SrMgAu (space group Pnma), (010) surface, 4.5 Å film; r²SCAN; surface formation energy 0.62 J/m^2
TiSn2Te3Se3 (space group P1, No. 1); mBEEF (remark: doubtful: it includes the strain energy of another functional's geometry); formation energy from the elements -0.38 eV atom⁻¹
AuPtCa2 (space group P4/mmm, No. 123); r²SCAN (remark: doubtful); D(E) averaged from about 0.2 eV below to about 0.2 eV above E_F 0.405 states/eV per atom
Pb2Ag5O6 (space group P-31m, No. 162), neutral B in an interstitial position (B_i), 26-atom supercell, referenced to the pure elements; BEEF-vdW (remark: doubtful: it includes the strain energy of another functional's geometry); formation enthalpy -2.71 eV
Pt5Co3Fe2 (space group P4/mmm, No. 123); GGA-PBEsol; lowest optical phonon frequency at Γ (imaginary shown as negative) 47.27 cm-1
Ni3Fr2Te4 (space group Fmmm, No. 69); GGA-PBEsol (remark: without LO-TO splitting); maximum zone-center phonon frequency (no LO-TO splitting) 265 cm-1
Ac4O4BrCl3 (space group I4mm); r²SCAN; total (electronic + ionic) dielectric constant 13.4
2H-MoSSe (space group P63mc, No. 186), two-dimensional (2D) nanosheet, 2-layer; rev-vdW-DF2; direction-averaged hole mass m_h (harmonic mean) 1.366 m_e
Sn4AuIr, slab cut parallel to the (101) plane, thickness ≈ 11 Å, indexed as {111} in the underlying cubic cell, In substituted for the outermost Sn; GGA-PBEsol; mean NN distance 2.742 angstrom; height difference Δz between the highest and lowest atoms 9.432 angstrom; distance from a substituted site to the nearest host atom in the film 2.770 angstrom
WMg2SrN4 (space group Pmn21, No. 31), neutral missing N atom (VN) (3-fold site), 32-atom host supercell; GGA-PBEsol; net spin magnetic moment per cell 1 μB; largest on-site spin moment 0.164 μB
PtRbO6I (space group P312, No. 149), neutral interstitial O (O_i), 27-atom host supercell; HSE; theoretical largest energy gap near the Fermi level 3.563 eV; theoretical energy gap between occupied and unoccupied states 3.563 eV
(001)-oriented AgCo4Se8 surface (space group F-43m, No. 216), film thickness 5.0 Å; HSE; electron work function 5.30 eV
LaRhCuZn (space group R3m), (11-20) surface, 4.3 Å film; r²SCAN (remark: doubtful); D(E) averaged from about 0.2 eV below to about 0.2 eV above E_F 0.568 states/eV per atom
In2Y6C (space group Fm-3m, No. 225), substitutional Si impurity at the C site (SiC), sublattice concentration 1/4; MS1; D(E) averaged from about 0.4 eV below to about 0.4 eV above E_F 0.692 states/eV per atom
Cs2H4AsPO8 (space group C2, No. 5); SevenNet-l3i5 (machine-learned potential); atomic volume 16.1 Å3/atom
Sn2NiY6 (space group P-62m, No. 189); HSE; D(E) averaged from about 0.4 eV below to about 0.4 eV above E_F 0.942 states/eV per atom
trirutile Ta2MgO6, substitutional Ge impurity at the Mg site (GeMg), sublattice concentration 1/4; HSE; theoretical largest energy gap near the Fermi level 2.063 eV; theoretical energy gap between occupied and unoccupied states 2.063 eV [experimental value: Ta2MgO6 (P42/mnm): optical gap = 4.28 eV (at an unstated temperature, from the absorption edge in transmission, on a single crystal)]
AgPdZr (space group P63/mmc, No. 194), neutral Ag-on-Pd antisite (AgPd), 36-atom host supercell; HSE; D(E) averaged from about 0.4 eV below to about 0.4 eV above E_F 0.593 states/eV per atom
(100)-oriented Cd4SSe2Te surface (space group I-42m, No. 121), film thickness 9.2 Å; PET-OMAD-S (machine-learned potential) (remark: doubtful: the cell's symmetry or starting geometry may have kept it from a lower structure); surface formation energy 0.66 J/m^2
Fr3IrF6 (space group Fm-3m), (110) surface, 13.6 Å film; r²SCAN+D3(BJ) (remark: doubtful: the cells may differ in a second way, such as a distortion that only some of them made, so their differences needn't come from the stated change); E_vac − E_CBM 1.30 eV
Ti4HfC5 (space group I4/mmm, No. 139); PET-MAD-S 1.6 (machine-learned potential); lowest optical phonon frequency at Γ (imaginary shown as negative) 118.0 cm-1
AgAu6Mg (space group P-6m2, No. 187), neutral missing Au atom (VAu) (site 1 of 2), 24-atom host supercell; r²SCAN; D(E) averaged from about 0.4 eV below to about 0.4 eV above E_F 0.257 states/eV per atom
Li2Cd2In2Te5Se (space group P1); r²SCAN; atomic volume 32.7 Å3/atom
Mg14NbBi (space group P-6m2), neutral Mg vacancy (next to 1 Bi, 10 Mg and 1 Nb), 48-atom cell; r²SCAN; average nearest-neighbor outward relaxation at the defect site -0.031 angstrom; maximum atomic displacement in the host lattice 0.132 angstrom
(100)-oriented NiMgP surface (space group P4/nmm, No. 129), film thickness 7.5 Å; SCAN+rVV10; D(E) averaged from about 0.2 eV below to about 0.2 eV above E_F 0.538 states/eV per atom
Bi3Sc5SbTe (space group Cm, No. 8); MACE-MPA-0 (machine-learned potential); formation energy from the elements -0.84 eV atom⁻¹
(110)-oriented CoRh4 surface (space group I4/m, No. 87), film thickness 12.5 Å; GGA-PBEsol; electron work function 4.78 eV
Cd2Mg2STe3 (space group P1, No. 1); HSE; theoretical largest energy gap near the Fermi level 2.048 eV; theoretical energy gap between occupied and unoccupied states 2.048 eV
Cd2Zn2RhY (space group Imm2, No. 44); r²SCAN; ω_max(Γ) of the simulation cell 277.9 cm-1
Bi3Sb2Te2 (space group C2/m, No. 12); r²SCAN; atomic volume 35.7 Å3/atom
(100)-oriented MgCa2AsSb surface (space group Cmc21, No. 36), film thickness 4.4 Å; GGA-PBEsol; valence band maximum below the vacuum level 3.52 eV
TiTcCoSn (space group F-43m); MACE-MPA-0 (machine-learned potential); longitudinal sound speed in the polycrystalline material 5.824 km/s; polycrystalline transverse sound velocity 3.088 km/s; elastic-constant Debye temperature T_D 417.1 K